DFT results

AM05 gives Sc2NiZn (P4/mmm) a density of states within about 0.2 eV of the Fermi level of 0.646 states/eV per atom.

r2SCAN+SOC predicts that B19 TiAu martensite has a largest spin moment on one atom of 0.885 μB and a largest orbital moment on one atom, in size of 0.004 μB. Experiment gives TiAu (Pmma) an ordered moment of 0.15 μB (for Ti, at 2 K, by neutron diffraction, on a polycrystal).

r2SCAN+rVV10 predicts that SrPb₂O₂I₂ (C2/m, No. 12) has a hole mass (harmonic mean over directions) of 1.931 m_e.

LDA gives In₄GaAsSb₄ (Imm2, No. 44) (+2.4% (001) biaxial strain) a volume of 31.8 Å³ per atom.